compound & symmetry & system & method & remark & atomic volume [Å³/atom] & experimental value \\
\hline
MoCrSi2 & P21 & +0.8% biaxial strain in the (100) plane & DFT (r2SCAN) & - & 13.3 & - \\
HfOS & P2$_1$3, No. 198 & - & MACE-MPA-0 (machine-learned potential) & - & 15.3 & - \\
ZrSiO$_4$ & C2, No. 5 & - & PET-OMAD-S (machine-learned potential) & - & 23.3 & ZrSiO4 (I41/amd): volume 10.90 Å³/atom (diffraction) \\
EuO & R3m, No. 160 & - & MACE-MPA-0 (machine-learned potential) & not the ground state & 20.7 & EuO (Fm-3m): volume 17.01 Å³/atom (diffraction) \\
AlBN2 & P-6m2 & - & r2SCAN+D3(BJ) & - & 12.3 & - \\
B2 MgLa & Pm-3m, No. 221 & - & DFT (PBEsol) & - & 29.8 & volume 31.17 Å³/atom (diffraction) \\
Au$_6$GaAlF$_{12}$ & R-3m, No. 166 & - & PET-MAD-S 1.6 (machine-learned potential) & - & 14.0 & - \\
CuZnS2 & P3m1 & +3% biaxial strain in the (0001) plane & DFT (r2SCAN) & - & 19.2 & - \\
HfTiTe4 & Cmmm & - & MACE-MPA-0 (machine-learned potential) & - & 30.5 & - \\
Mo$_4$S$_5$SeTe$_2$ & P3m1, No. 156 & - & rev-vdW-DF2 & - & 19.8 & - \\
HfZrO4 & P21/m & - & PET-MAD-S 1.6 (machine-learned potential) & - & 11.2 & - \\
GeScInSe4 & I-4m2 & +1% biaxial strain in the (001) plane & revPBE & - & 26.6 & - \\
NaFeO2 & C2/m & -1% biaxial strain in the (100) plane & DFT (PBE) & - & 10.7 & unstrained NaFeO2 (Pna21): volume 13.60 Å³/atom (diffraction) \\
NaLaAg$_2$Zn$_2$ & Cm, No. 8 & - & DFT (PBEsol) & - & 21.3 & - \\
ScMg$_2$Se$_3$F & P-6m2, No. 187 & -3% equibiaxial strain in (0001) & DFT (PBEsol) & - & 17.3 & - \\
Li$_3$V$_3$NbO$_8$ & C2/m, No. 12 & -3% equibiaxial strain in (001) & PET-OMat-S (machine-learned potential) & - & 10.2 & - \\
EuGa$_4$ & I4/mmm, No. 139 & - & PET-OMat-S (machine-learned potential) & - & 20.9 & volume 20.94 Å³/atom (diffraction) \\
SnSi$_7$C$_8$ & R3m, No. 160 & +2% equibiaxial strain in (0001) & PET-OMAD-S (machine-learned potential) & - & 11.4 & - \\
Mo2S3Se & Pmn21 & - & GFN1-xTB (tight binding) & doubtful: it relaxed to a cell whose proportions differ from the given one's by over 8% & 18.5 & - \\
B$_2$NP & R3m, No. 160 & - & DFT (PBEsol) & - & 8.7 & - \\
LiInOTe & Pmm2, No. 25 & -1.5% equibiaxial strain in (001) & DFT (PBEsol) & - & 21.3 & - \\
Co$_2$NiSi$_6$ & P-3m1, No. 164 & - & GFN1-xTB (tight binding) & - & 14.0 & - \\
ScFe$_5$ & P6/mmm, No. 191 & - & DFT (PBE) & - & 13.3 & - \\
cuprite-type Ag$_2$O & - & -1.5% equibiaxial strain in (001) & SCAN & - & 17.6 & unstrained Ag2O (Pn-3m): volume 17.98 Å³/atom (diffraction) \\